Computed values

orthorhombic YCuZn [Imm2, no. 44]; PBE; cell volume per atom: 19.1 Å³/atom
cubic ordered InSb0.75P0.25 [P-43m, no. 215], +1.5% [110] uniaxial strain; r2SCAN; frequency of the lowest Γ-point optical mode (negative values denote imaginary frequencies): 45.07 cm⁻¹
InSbTe3, atomically thin sheet, -1.5% equibiaxial in-plane strain; PBEsol+D3+SOC (remark: doubtful: the gap is so narrow that the bands may be crossed or inverted); calculated minimum direct band gap: 0.639 eV
MgMnBr4, sheet; r2SCAN; electron affinity: 3.68 eV
Sb2S3, sheet, +2.4% biaxial strain in its plane; PBE (remark: doubtful); harmonic mean of the directional hole effective masses: 0.514 m_e
orthorhombic HfTa3 [Cmmm, no. 65], +3% [001] uniaxial strain; LAK; DOS within ~0.2 eV of E_F: 1.379 states/eV per atom
NiSbTe4 [P2/m]; LDA; DOS within ~0.2 eV of E_F: 0.592 states/eV per atom
vacancy-ordered double perovskite Rb2SnCl6, -3% [110] uniaxial strain; r2SCAN (remark: without LO-TO splitting); highest phonon wavenumber at q = 0 (without LO–TO splitting): 313 cm⁻¹; vs observed: unstrained Rb2SnCl6 (Fm-3m): highest zone-centre phonon = 318.2 cm⁻¹ (single crystal, 295 K, Raman)
TiSiO4 [C2], +0.5% biaxial strain in the (100) plane; MACE-MPA-0 (machine-learned potential); strain energy: 0.152 meV per atom; ⟨σ_∥⟩ (tension positive): 0.276 GPa
Cd2ZnSe3 [I-4m2]; PBEsol; a-axis length: 4.183 Å; c: 17.96 Å; D_calc: 5.572 g cm⁻³; mean distance to the closest neighbouring atom: 2.547 Å
3R-MoSSe, -2% [11-20] uniaxial strain; GFN1-xTB (tight binding) (remark: doubtful); CBM effective mass: 0.91 m_e
hexagonal CdS [P63mc, no. 186], +1.5% [0001] uniaxial strain; MACE-MPA-0 (machine-learned potential); strain energy: 1.173 meV per atom; uniaxial stress σ (positive in tension): 0.963 GPa
rhombohedral InAlO3 [R3c, no. 161]; LDA; harmonic mean of the directional hole effective masses: 2.587 m_e
rhombohedral C [R-3m, no. 166], +0.5% [11-20] uniaxial strain; rVV10; strain energy: 0.695 meV per atom; uniaxial stress σ (positive in tension): 4.909 GPa
BaNi2As2 [C2/m], -1.6% biaxial strain in the (001) plane; PBE+SOC; calculated band gap E_g: 0.00 eV; vs observed: unstrained BaNi2As2 (C2/m): band gap = 0 eV (a metal, no gap)
cubic AgPt3 [Pm-3m, no. 221], in the unit cell of CuPt3; PBE; bulk elastic modulus: 307 GPa
CdHgZnS3 [P3m1], -1% biaxial strain in the (0001) plane; PBE; strain energy: 1.696 meV per atom; ⟨σ_∥⟩ (tension positive): -0.978 GPa
P, atomically thin sheet; PBEsol; ionisation energy: 4.93 eV
orthorhombic NbMoRhCo [Pmmm, no. 47], at p = 7.5 GPa; PBEsol; DOS within ~0.2 eV of E_F: 0.861 states/eV per atom; average Fermi velocity: 4.954 10⁵ m/s
rhombohedral ordered In0.5Al0.5P0.5As0.5 [R3m, no. 160]; AM05 (remark: doubtful: it includes the strain energy of another functional's geometry); ΔE_f: -0.31 eV atom⁻¹
zinc-blende CuI, (111)-plane biaxial strain: -2.25%; r2SCAN; cell volume per atom: 27.0 Å³/atom; vs observed: unstrained CuI (F-43m): volume = 29.08 Å³/atom (diffraction)
hexagonal LiI [P63/mmc, no. 194]; GW (G0W0 from PBE); calculated minimum direct band gap: 5.915 eV; vs observed: LiI (NaCl structure, Fm-3m): band gap = 6.1 eV
hexagonal Zr2AgC [P63/mmc, no. 194]; PBE; DOS within ~0.2 eV of E_F: 0.842 states/eV per atom
tetragonal AgAsO2 [P4mm, no. 99], in the unit cell of AgSbO2; PBE+D3(BJ) (remark: doubtful); DOS within ~0.2 eV of E_F: 0.151 states/eV per atom
orthorhombic ordered Cd0.8Hg0.2Te [Imm2, no. 44]; Stillinger-Weber (force field); frequency of the lowest Γ-point optical mode (negative values denote imaginary frequencies): 39.81 cm⁻¹
triclinic LiAgAu2Br8 [P-1, no. 2]; PBE+D3(BJ); CBM effective mass: 0.92 m_e
Ti3HfCN3 [R3m]; r2SCAN; a-axis length: 3.073 Å; c: 30.00 Å; D_calc: 7.638 g cm⁻³; mean distance to the closest neighbouring atom: 2.155 Å; smallest first-neighbour distance of nitrogen: 2.130 Å; longest N–X distance (X = first-shell neighbor): 2.211 Å
monoclinic Ge2SiC [Cm, no. 8]; PET-OMAD-S (machine-learned potential); ΔE_f: 0.45 eV atom⁻¹
monoclinic ordered Sn0.125Si0.375Ge0.5 [Cm, no. 8], ordered, space group Cm, 46% unlike pairs; PW91 (remark: doubtful: it includes the strain energy of another functional's geometry); ΔE relative to the Cm ordered structure (42% unlike pairs): -6.756 meV per atom
orthorhombic W3Re [Immm, no. 71], +1.5% [001] uniaxial strain; MACE-MPA-0 (machine-learned potential); cell volume per atom: 15.8 Å³/atom
hexagonal ReSSe [P-6m2, no. 187]; PBE+D3(BJ); a-axis length: 3.152 Å; c: 12.37 Å; D_calc: 9.281 g cm⁻³; mean distance to the closest neighbouring atom: 2.466 Å
tetragonal ordered Hf0.5Zr0.5GeO4 [I-4, no. 82], (001)-plane biaxial strain: +2%; SevenNet-0 (machine-learned potential); cell volume per atom: 10.9 Å³/atom